Simulation summary

compound  symmetry  case  theory  remark  result  experiment
Pb₂W  P6₂22, no. 180  biaxial ε_∥ = +1%, (0001) plane  EAM (force field)  -  energy relative to the unstrained cell 2.916 meV/atom; mean in-plane stress, positive in tension 1.767 GPa  -
In₆Se₅S  -  two-dimensional (2D) nanosheet, uniaxially strained by -1% along a shortest lattice vector  PBE+D3(BJ)  doubtful  electron affinity 4.20 eV  -
Ni₂HfSi₂  I4/mmm, no. 139  at a pressure of 9 GPa  GGA-PBE  -  density of states within about 0.2 eV of the Fermi level 0.517 states/eV per atom  -
ordered Hf₀.₅Ti₀.₅O₂  Pmmm, no. 47  biaxial ε_∥ = +2%, (001) plane  r²SCAN  -  longest distance from Ti to its first shell of neighbours 2.036 Å; strain normal to the (001) plane -0.750 %  -
HgZn₂S₂Se  P3m1, no. 156  -  HSE03  -  computed smallest direct gap 0.859 eV  -
ZrFe₂Si₂  I4/mmm, no. 139  -  GGA-PBEsol  -  density of states within about 0.2 eV of the Fermi level 0.753 states/eV per atom; Drude plasma energy (mean over directions) 4.128 eV; Drude plasma energy (in the basal plane) 3.696 eV; Drude plasma energy (along c) 4.877 eV; resistivity times mean free path, ρλ (mean over directions) 11.25 10⁻¹⁶ Ω m²; resistivity times mean free path, ρλ (in the basal plane) 12.52 10⁻¹⁶ Ω m²  -
NbWS4  P-3m1  -  PBE+D3(BJ)  -  volume 18.0 Å³ per atom  -
AlGa₂As₃  P3m1, no. 156  -  r²SCAN  -  transverse speed of sound in a polycrystal 3.165 km/s; elastic Debye temperature 368.3 K  -
Ga₃InSe₂S₂  P3m1, no. 156  biaxial ε_∥ = +1.2%, (101̄0) plane  HSE06@PBE  -  computed band gap 1.46 eV  -
Sb₂SSeTe  R3m, no. 160  biaxial ε_∥ = -0.75%, (0001) plane  PBE+D3(BJ)  -  lowest optical phonon at the zone centre (negative if imaginary) 50.77 cm⁻¹  -
V₃ScAs₅  P6̄2m, no. 189  -  GGA-PBEsol  -  lattice constant a 7.945 Å; lattice constant c 3.745 Å; density 4.643 g/cm³; mean distance to the nearest neighbour 2.379 Å; shortest distance from Sc to its first shell of neighbours 2.672 Å; longest distance from Sc to its first shell of neighbours 2.672 Å  -
K₂SBr₃I₃  R3m, no. 160  -  PET-OMat-S (machine-learned potential)  without LO-TO splitting  top optical phonon 271 cm⁻¹  -
VSi2C2Sn  P3m1  -  PET-OMat-S (machine-learned potential)  -  elastic constant C11 272.2 GPa; elastic constant C12 98.41 GPa; elastic constant C13 44.02 GPa; elastic constant C33 373.3 GPa; elastic constant C44 -131.2 GPa  -
ordered PbGe₀.₂₅Sn₀.₇₅  Cm, no. 8  -  r²SCAN  -  density 7.080 g/cm³; mean distance to the nearest neighbour 2.807 Å; lattice constant a 9.423 Å; lattice constant b 9.436 Å; lattice constant c 6.635 Å; β of the conventional cell 90.30 °  -
platinum silicide (PtSi)  P2₁3, no. 198  -  SevenNet-0 (machine-learned potential)  -  lowest optical phonon at the zone centre (negative if imaginary) 15.37 cm⁻¹  -
wurtzite aluminum arsenide  -  -  GGA-PBEsol  without LO-TO splitting  top optical phonon 357 cm⁻¹  AlAs (zinc blende, F-43m): highest zone-centre phonon = 363 cm⁻¹ (Raman)